CaPtIn (Pnma): calculated and measured properties

Volume
- calculated, DFT (r2SCAN): 22.38 Å³/atom
- calculated, r2SCAN+rVV10: 22.06 Å³/atom
- calculated, DFT-PBE: 22.95 Å³/atom
- experiment: 22.16 Å³/atom (diffraction)